{"compound": "scheelite-type NaO4I", "space_group": "I41/a", "system": "(001) surface, 11.4 Å film", "method": "PET-OMat-S (machine-learned potential)", "surface energy per unit area [J m-2]": 0.15}
{"compound": "Si3GeSn2", "space_group": "Imm2", "system": "(1 0 0) facet, H-terminated 6.2 Å slab", "method": "PBE", "E_vac − E_VBM [eV]": 4.53}
{"compound": "PtTe", "space_group": "R-3m", "system": "two-dimensional crystal, 4L", "method": "r²SCAN", "density of states within about 0.2 eV of the Fermi energy [states/eV per atom]": 0.452}
{"compound": "Be5ZnO6", "space_group": "P31m", "method": "MACE-MPA-0 (machine-learned potential)", "mean atomic volume [A^3/atom]": 7.8}
{"compound": "MgNiTe4", "space_group": "P2_1/c", "method": "PET-OMat-S (machine-learned potential)", "formation enthalpy [eV/atom]": -0.32}
{"compound": "RuCoPtNi", "space_group": "P4mm", "method": "r²SCAN", "remark": "doubtful", "net magnetization [μB per atom]": 0.34}
{"compound": "NiFe", "space_group": "R-3m", "system": "neutral Fe vacancy, 32-atom cell, Fe-rich", "method": "PBEsol", "defect formation energy [eV]": 1.95}
{"compound": "KLaTi2O6", "space_group": "I-42m", "method": "PBEsol", "electron effective mass m* [m0]": 1.03}
{"compound": "SiPBr", "space_group": "Ima2", "system": "point defect Te(Br), 1 of 10 replaced", "method": "PBE+D4", "computed E_gap (HOMO-LUMO) [eV]": 0.284}
{"compound": "InAlN2", "space_group": "P3m1", "system": "neutral N interstitial, 36-atom cell", "method": "LDA", "total magnetic moment per cell [μB]": 1, "max. atomic spin moment m_s [μB]": 0.625}
{"compound": "Ti2N2O", "space_group": "Cmc2_1", "method": "PBEsol", "VRH shear modulus G [GPa]": 27.97, "isotropic Young's modulus in the Voigt–Reuss–Hill (VRH) scheme [GPa]": 77.00, "polycrystalline Poisson's ratio ν (Hill average)": 0.377, "longitudinal sound speed in the polycrystalline material [km s⁻¹]": 7.035, "transverse wave speed c_T in a polycrystalline solid [km s⁻¹]": 3.131}
{"compound": "rhombohedral Sb2Se3", "system": "two-dimensional crystal, 3L", "method": "HSE06", "CBM depth below vacuum [eV]": 4.88, "experiment": "Sb2Se3 (Pnma): electron affinity 4.15 eV"}
{"compound": "In3GaP4", "space_group": "P-43m", "method": "GW (G₀W₀@PBE)", "computed band gap E_g [eV]": 1.39, "experiment": "In0.75Ga0.25P (P63mc): band gap 1.6 eV (nanostructure, 10 K, photoluminescence assigned to band-to-band emission)"}
{"compound": "ScVAs2Br2", "space_group": "Pm", "system": "sheet, 1 layer", "method": "PBE+D3(BJ)", "formation enthalpy [eV/atom]": -0.66}
{"compound": "AgCu", "system": "(001) thin film, approx. thickness 9 Å, Ir instead of the outermost Ag", "method": "PBEsol", "remark": "doubtful: the average over energy may be far from the value at the Fermi level itself, and can even change the other way", "density of states within about 0.2 eV of the Fermi energy [states/eV per atom]": 0.663}
{"compound": "ZrSiSe", "space_group": "P4/nmm", "system": "(100) surface, 7.2 Å film", "method": "PET-OMAD-S (machine-learned potential)", "surface energy per unit area [J m-2]": 1.64}
{"compound": "GaAlP2", "space_group": "P-4m2", "system": "neutral point defect P(i), 32-atom supercell", "method": "r²SCAN", "remark": "doubtful", "total magnetic moment per cell [μB]": 0.978}
{"compound": "TiVSiGe", "space_group": "Pm", "system": "point defect Zn(Ge), 1 in every 6, with -0.8% equibiaxial strain parallel to (010) in the ordered crystal's frame", "method": "PBE", "remark": "doubtful: it includes the strain energy of another functional's geometry", "ΔE_sub [eV]": -0.02}
{"compound": "Y2ScInN4", "space_group": "I4/mmm", "system": "(1 0 0) facet, thickness t = 11.9 Å", "method": "PBE", "surface energy per unit area [J m-2]": 0.86}
{"compound": "Cu3AlIn2O6", "space_group": "C2/m", "method": "PBEsol", "mean atomic volume [A^3/atom]": 12.3}
{"compound": "InGa3P2Sb2", "space_group": "Cm", "method": "MACE-MPA-0 (machine-learned potential)", "In2PSb–Ga2PSb mixing energy (R3m endmembers as reference) [meV/atom]": -1.170}
{"compound": "Sc3InN4", "space_group": "Pm-3m", "method": "PBE", "mean atomic volume [A^3/atom]": 11.9}
{"compound": "Fe2Co3Ni3", "space_group": "Pmmm", "method": "LDA", "density of states within about 0.4 eV of the Fermi energy [states/eV per atom]": 1.006, "spin polarisation near the Fermi level [%]": -23.04, "max. atomic spin moment m_s [μB]": 2.475}
{"compound": "BaAl4", "space_group": "I4/mmm", "system": "(100) surface, 9.1 Å film", "method": "PET-OMat-S (machine-learned potential)", "surface energy per unit area [J m-2]": 0.69}